Computed values

Formula; Space group; Case; experiment; Functional; Atomic volume [Å3/atom]
SnMoS₂Se₂; P3m1; -; -; rVV10; 22
PbCaZr2O6; Cmmm; -; -; MACE-MPA-0 (machine-learned potential); 14
SrZrO3; Imma; -; SrZrO3 (Pnma): volume 13.79 Å³/atom (diffraction); rigid-ion Morse (force field); 14
ordered Ga₀.₈Al₀.₂P; I-4; -; -; GGA-PBEsol; 20
VCoSi; F-43m; -; VCoSi (Pnma): volume 12.23 Å³/atom (293 K, diffraction); r²SCAN; 13
K2IBr; P4/mmm; -; -; r2SCAN+D4; 35
MgZnO2; P4/mmm; +3% biaxial strain in the (001) plane; -; rigid-ion Morse (force field); 10
Pb₆S₅Se; C2/m; -; -; GGA-PBEsol; 26